Task: estimate the r²SCAN+rVV10 result for SnGe3Se2Te2 (space group R3m, rhombohedral).
Answer: mean electron effective mass 0.30 m_e

Q: What does PBEsol give for Ba2CdO3 (space group Immm) (remark: without LO-TO splitting)?
A: The highest zone-center phonon frequency is 377 cm-1.

Q: What does vdW-DF2 give for SrCaTi2N4 (space group P4mm, tetragonal)?
A: The volume is 14.8 Å³/atom.

Q: What does r2SCAN give for A15 V3Au (space group Pm-3n, cubic) (biaxial ε_∥ = +1.2%, (001) plane) (remark: doubtful: the average over energy may be far from the value at the Fermi level itself, and can even change the other way)?
A: The density of states within about 0.2 eV of the Fermi level is 1.642 states/eV per atom.

Task: estimate the WC result for TaVAl (space group Imma, orthorhombic).
Answer: density of states within about 0.2 eV of the Fermi level 0.817 states/eV per atom

Q: What does PBEsol give for Cs2BaCd2Se4 (space group C2/m, monoclinic) (under uniaxial strain of +3.6% in the [100] direction)?
A: The calculated smallest direct gap is 1.439 eV.

Task: estimate the optB88-vdW result for Cs6H4IBr (space group C2/m).
Answer: volume 37.9 Å³/atom

Task: estimate the LDA result for hexagonal YSi2 (under uniaxial strain of +3.6% in the [1-100] direction).
Answer: volume 18.2 Å³/atom
Experiment gives unstrained YSi2 (P6/mmm) a volume of 17.71 Å³/atom (diffraction).

Q: What does r2SCAN give for HfRh6Ga (space group P4/mmm)?
A: The formation energy is -0.54 eV/atom.

Q: What does PBEsol give for IrRh5Si4 (space group C2/m, monoclinic)?
A: The bulk modulus is 235 GPa.

Task: estimate the LDA result for MgCd2HgSSe3 (space group Pm).
Answer: hole mass (harmonic mean over directions) 0.210 m_e, shear modulus (Hill average) 14.09 GPa, Young's modulus (Hill average) 39.29 GPa, highest zone-centre vibration of the computed cell 335.0 cm⁻¹, energy of mixing from Cd3HgSSe3 and Mg3HgSSe3 in the Amm2 structure -3.027 meV/atom and Poisson's ratio (Hill average) 0.395

Q: What does r2SCAN give for ScZrRuPt (space group F-43m, cubic) (biaxial ε_∥ = +1%, (001) plane)?
A: The volume is 17.5 Å³/atom.

Task: estimate the PBEsol result for Sc2HfAu (space group P4/mmm, tetragonal) (lattice parameters set to Sc2HfCu values).
Answer: lowest optical phonon at the zone centre (negative if imaginary) 86.34 cm⁻¹

Q: What does HSE06 give for CoFePt2 (space group I-4m2, tetragonal) (remark: not the ground state)?
A: The volume is 14.3 Å³/atom.

Q: What does PET-OMat-S (machine-learned potential) give for Co2Ir (space group P-6m2, hexagonal) (remark: not the ground state; without LO-TO splitting)?
A: The highest zone-center phonon frequency is 280 cm-1.

Task: estimate the PET-MAD-S 1.6 (machine-learned potential) result for VTiRh6 (space group P4/mmm, tetragonal) (remark: without LO-TO splitting).
Answer: highest zone-center phonon frequency 253 cm-1

Task: estimate the LDA result for AlInSi2O7 (space group C2, monoclinic).
Answer: volume 10.5 Å³/atom

Q: What does r²SCAN+D3(BJ)-ATM give for HfBC (space group P63/mmc, hexagonal)?
A: The calculated band gap is 0.00 eV.

Q: What does PBEsol give for Cs2KInCl4 (space group P2/m, monoclinic)?
A: The volume is 35.5 Å³/atom.

Task: estimate the PET-OMat-S (machine-learned potential) result for Cd5Hg2S6Se (space group Imm2, orthorhombic).
Answer: shear modulus (Hill average) 16.80 GPa, Young's modulus (Hill average) 45.37 GPa, Poisson's ratio (Hill average) 0.350, longitudinal speed of sound in a polycrystal 3.660 km/s, transverse speed of sound in a polycrystal 1.757 km/s and elastic Debye temperature 196.3 K

Q: What does optPBE-vdW give for LaPdGeO (space group P4/nmm, tetragonal)?
A: The volume is 18.7 Å³/atom.

Task: estimate the PET-OMat-S (machine-learned potential) result for WP4 (space group C2/m, monoclinic).
Answer: volume 16.5 Å³/atom

Q: What does MS2 give for NbRuC (space group P3m1, trigonal) (remark: doubtful: it includes the strain energy of another functional's geometry)?
A: The formation energy is -0.03 eV/atom.

Q: What does HSE06 give for AgB (space group I4/mmm, tetragonal)?
A: The lowest optical phonon at the zone centre (negative if imaginary) is 99.24 cm⁻¹.

Q: What does HSE06 give for Ba2Au2Sn (space group Immm, orthorhombic) (biaxial ε_∥ = -3%, (100) plane)?
A: The density of states within about 0.2 eV of the Fermi level is 0.241 states/eV per atom, the energy relative to the unstrained cell is 12.81 meV/atom and the mean in-plane stress, positive in tension is -2.424 GPa.

Q: What does r²SCAN+D3(BJ) give for CsMgRhCl6 (space group P312, trigonal) (remark: without LO-TO splitting)?
A: The highest zone-center phonon frequency is 339 cm-1.

Q: What does r2SCAN give for LaBiGa2O6 (space group Imm2, orthorhombic)?
A: The volume is 11.8 Å³/atom.

Q: What does r2SCAN give for zinc-blende AlAs (space group F-43m) (+3% uniaxial strain along [110])?
A: The energy relative to the unstrained cell is 7.182 meV/atom and the uniaxial stress, positive in tension is 3.310 GPa.

Task: estimate the PET-OMat-S (machine-learned potential) result for CaVPt2Sn (space group I-4m2, tetragonal).
Answer: shear modulus (Hill average) 22.81 GPa, Young's modulus (Hill average) 63.33 GPa, elastic constant C11 110.0 GPa, elastic constant C12 74.60 GPa, elastic constant C13 89.99 GPa and elastic constant C33 143.4 GPa

Task: estimate the r2SCAN result for TiPt5 (space group Cmmm).
Answer: density of states within about 0.2 eV of the Fermi level 0.780 states/eV per atom

Task: estimate the PET-OMat-S (machine-learned potential) result for Si4Ge3Sn (space group Pm, monoclinic).
Answer: formation energy 0.07 eV/atom

Q: What does PET-OMAD-S (machine-learned potential) give for CsMg2GaSe4 (space group I-42m, tetragonal)?
A: The bulk modulus is 36 GPa.